In the lab, CdTe (F-43m) shows a volume of 34.01 Å³/atom (diffraction). At the SCAN level, wurtzite CdTe [P63mc] shows a volume of 34.8 Å³/atom.
According to PBE+D3, GaInSSe [R3m] has a hole eff. mass (directional harmonic avg.) of 0.231 m_0, a Voigt–Reuss–Hill shear modulus of 19.40 GPa, a polycrystalline Young's modulus (Hill) of 48.55 GPa, a second-order elastic constant C11 of 83.24 GPa and a second-order elastic constant C12 of 23.74 GPa.
Measurements on unstrained AlN (2H, P63mc) find a band gap of 6.2 eV (direct). At the HSE06 level, wurtzite aluminum nitride (biaxially strained by +1.6% in the (101̄0) plane, cell otherwise fixed) shows a calculated minimum direct energy gap of 5.287 eV.
According to PBE, Ga₃Al₄As₇ [R3m] (R3m ordered phase, 43% dissimilar pairs) has a formation energy per atom of -0.43 eV atom⁻¹.
According to PBE0, In₃LuO₆ [R3] has a calculated band gap Eg of 3.97 eV.
At the PBE+D3 level, In3GaAl2N6 [Cm] shows an electron effective mass m* of 0.13 m_0.
At the HSE06@PBE level, Ta₂LiRbO₆ [Cmmm] (lattice parameters set to KLiTa₂O₆ values) shows a calculated minimum direct energy gap of 4.076 eV.
According to SCAN, Sn [R-3] has a density of electronic states g(E) within roughly 0.2 eV on either side of the Fermi level of 0.225 states/eV per atom.
At the PBE+D3(BJ) level, Ga₂TeSe [P6̄m2] (under an applied pressure of 2 GPa) shows a volume of 25.8 Å³/atom.
At the r2SCAN level, ZnCdSSe [Pmm2] (biaxially strained by +0.75% in the (100) plane) shows a volume of 24.1 Å³/atom.
According to PBEsol, NbTa₅N₆ [Cm] (+1% [100] uniaxial strain) has a volume of 11.3 Å³/atom.
At the PBE+U level, Co₈GdP₅ [Pmmn] shows a highest spin moment of any atom of 6.910 μ_B.
At the PBE level, AlGa₂In₃N₆ [Cm] shows a formation energy per atom of -0.26 eV atom⁻¹.
When GeSe (Fm-3m) is measured, a = 5.73 Å (high-temperature cubic B1). When GeSe (orthorhombic, Pnma) is measured, the density is 5.56 g/cm³. At the PBEsol level, rock salt germanium selenide shows an a of 5.562 angstrom, a ρ_calc of 5.852 g/cm3 and an average nearest-neighbor distance ⟨dNN⟩ of 2.781 angstrom.
According to PBE, Pt2Pd2GeSi3 [Pm] has an average nearest-neighbor distance at the 10-coordinate Pd site of 2.708 angstrom.
According to PBEsol, a two-dimensional crystal of NbHfS₄ (uniaxial ε = +2.4% along the shortest lattice translation) has an a of 3.518 angstrom, a unit-cell parameter b of 5.960 angstrom, an average nearest-neighbor distance ⟨dNN⟩ of 2.481 angstrom, a vertical height h between the lowest and highest atoms of 2.987 angstrom, a min. S–1NN distance of 2.465 angstrom and a distance from sulfur to the furthest atom in its first coordination sphere of 2.522 angstrom.